Calculated properties

Formula	Space group	System	measured	Method	Remark	Result
orthorhombic Cd2MgRbCsTe4(123) surface	Pbam, #55	-	-	r2SCAN+rVV10	-	surface energy γ 0.32 J m⁻²
monoclinic Mo2Si2O7	P21/c, #14	-	-	r2SCAN+U	-	bulk modulus 165 GPa
triclinic MoO3	P-1, #2	-	MoO3 (orthorhombic alpha-MoO3, Pnma): band gap 3.2 eV	r2SCANh	-	calculated energy band gap 2.70 eV
orthorhombic RuC2O2F2	Cmce, #64	-	-	HSE06	-	calculated energy band gap 3.20 eV
CaMg2Bi2	P-3m1	-	-	r²SCAN	-	magnetization M 0.00 Bohr magnetons per atom
ZrI2	P63/mmc	-	ZrI2 (α (β-MoTe2 type), P21/m): band gap 0.1 eV (approximate, electrical)	HSE06 with spin-orbit coupling	-	calculated energy band gap 0.79 eV
trigonal Nd3ON2(01-12) surface	P-3m1, #164	-	-	r²SCAN	-	surface energy γ 1.02 J m⁻²
ScAu2Sn	Fm-3m	-	-	r²SCAN	-	crystallographic density Dx 11.81 g/cm3; energy above the lowest-energy combination of other phases 108 meV per atom; cohesive energy (E_coh) 4.11 eV/atom; N(EF) 0.33 per eV per atom
BaCaInSbO6	P21	-	-	HSE06	-	formation energy -2.17 eV/atom
monoclinic Nb4TiSr3O15	Pc, #7	-	-	r2SCAN+rVV10	-	calculated energy band gap 2.64 eV
orthorhombic ordered Hf0.5Zr0.5O2	Cmmm, #65	temperature: 300	-	r²SCAN	-	r2SCAN Boltzmann-transport lattice thermal conductivity κl along the best-conducting direction at 300 K 27.82 W/mK; isotope-pure κph at T = 300 K, averaged over directions (BTE, r2SCAN) 20.31 W/mK; 4-phonon to total scattering rate ratio for heat-carrying modes (phonon BTE, r2SCAN, 300 K) 5.8 %; cutoff MFP giving half of the total lattice thermal conductivity at 300 K by the BTE with the r2SCAN meta-GGA 35.4 nm; lattice thermal conductivity along the a axis at 300 K from the Boltzmann transport equation with r2SCAN 17.16 W/mK; κph(300 K) parallel to b from the Peierls–Boltzmann equation at the r²SCAN level 15.40 W/mK
Rb4Bi4O11F	I4/mmm	-	-	r2SCAN+rVV10	-	bulk modulus 113 GPa
orthorhombic MgB4	Pnma, #62	-	-	DD-RSH-CAM	-	calculated energy band gap 0.68 eV
orthorhombic WAlGdO6	Pna21, #33	-	-	r²SCAN	the magnetic order is undecided	magnetization M 0.00 Bohr magnetons per atom
GaAl3N4	R3m	-	Al0.75Ga0.25N (alloy, wurtzite, P63mc): band gap 5.25 eV (film, 300 K, deep-UV photoluminescence)	HSE06	-	calculated energy band gap 3.91 eV
monoclinic Sc6O5N	C2/m, #12	-	-	r²SCAN	-	superconducting gap variation over the Fermi surface (r2SCAN) 57 %; intrinsic coherence length ξ0 from r²SCAN 167 nm; London magnetic penetration depth of the defect-free crystal from r2SCAN 46 nm; λ⟨ω²⟩ (r2SCAN) 752 meV²; logarithmic moment ω_log of the Eliashberg spectral function at the r2SCAN level 34.0 meV; clean-limit depairing current density 28 MA/cm²
Mn2Ni8Ga3Al2Si	P4mm	-	-	r²SCAN	-	magnetization M 0.55 Bohr magnetons per atom
tetragonal ScGeTe	P4/nmm, #129	spin-orbit: if heavy	-	the Boltzmann equation for a metal (on r2SCAN's electron-phonon coupling, with PBEsol's spin-orbit correction)	-	r2SCAN electron-phonon resistivity at 300 K, SOC-corrected where applicable 34.83 μΩ-cm; minimum over directions of the phonon-limited resistivity ρ at 300 K (r2SCAN, with SOC correction if any) 27.21 μΩ-cm; r2SCAN electrical resistivity anisotropy ratio (max/min, including any SOC correction) 2.91; electron MFP at 300 K (r²SCAN, incl. SOC correction if any) 4.3 nm; τ_Drude(300 K) 5.3 fs; r2SCAN resistivity of a square wire of width 8 nm at 300 K, including any spin-orbit correction 42.6 μΩ-cm
tetragonal In2Mg6N	P4/mmm, #123	-	-	r²SCAN	-	mean atomic volume 18.9 A^3/atom
tetragonal AlHg2CuTe4	I-4, #82	-	-	HSE06	-	calculated smallest direct gap 0.98 eV; crystallographic density Dx 6.68 g/cm3; energy above the lowest-energy combination of other phases 2 meV per atom
tetragonal VTiSr2O6	I4/mmm, #139	-	-	HSE06, on the structure from r2SCAN+U	-	electronic part of the relative permittivity (εel) 5.37
triclinic Sc2NiLi6O7	P-1, #2	-	-	r2SCAN+rVV10	-	calculated energy band gap 1.95 eV
rhombohedral Zn2CuLuTe4	R3m, #160	-	-	r2SCAN with spin-orbit coupling	-	bandgap computed using r2SCAN with SOC 0.59 eV
orthorhombic YGe4	Cmmm, #65	-	-	r²SCAN	-	shear modulus G 49 GPa; Young's modulus E 123 GPa
monoclinic PdNiNd2O5	P2/m, #10	temperature: 300	-	r²SCAN	-	r2SCAN Boltzmann-transport lattice thermal conductivity κl along the best-conducting direction at 300 K 8.86 W/mK; isotope-pure κph at T = 300 K, averaged over directions (BTE, r2SCAN) 7.72 W/mK; 4-phonon to total scattering rate ratio for heat-carrying modes (phonon BTE, r2SCAN, 300 K) 4.8 %; cutoff MFP giving half of the total lattice thermal conductivity at 300 K by the BTE with the r2SCAN meta-GGA 68.7 nm; lattice thermal conductivity along the a axis at 300 K from the Boltzmann transport equation with r2SCAN 6.99 W/mK; κph(300 K) parallel to b from the Peierls–Boltzmann equation at the r²SCAN level 8.86 W/mK
rhombohedral MoInO2	R-3m, #166	-	-	r2SCAN+U	-	bulk modulus 119 GPa
tetragonal BiMgNa	P4/nmm, #129	temperature: 900, bands: hse06, carriers: holes, doping: 19	-	strained cells' levels (r2SCAN, without spin-orbit coupling)	-	valence-band deformation potential 3.2 eV
rhombohedral PbCsH3	R3m, #160	-	-	r²SCAN	-	shear modulus G 3 GPa; Young's modulus E 9 GPa
rhombohedral NiGeB2O6	R-3, #148	-	-	r2SCAN+U	-	formation energy -2.17 eV/atom
Ba2ZrPoO6	Fm-3m	-	-	r2SCAN with independent particles and HSE06's gap	-	Abbe number 22.5; polarization anisotropy of the absorption onset 0.00 eV; ion-clamped dielectric constant within the independent-particle approximation (IPA) 4.74; theoretical maximum solar cell efficiency for a film 500 nm thick 0.0 %; α(589 nm) 0.00 per μm
orthorhombic Fe2GeN3	Cmc21, #36	double counting: fixed, bands: r2scan, kelvin: 600	-	r2SCAN+DMFT at 600 K with a fixed double counting	-	relative change in resistivity for a tenfold reduction in the assumed scattering rate 4 %; paramagnetic DMFT electronic thermal conductivity at 600 K 6.2 W/mK
MgGaAlO4	P4122	-	-	r²SCAN	-	bulk modulus 193 GPa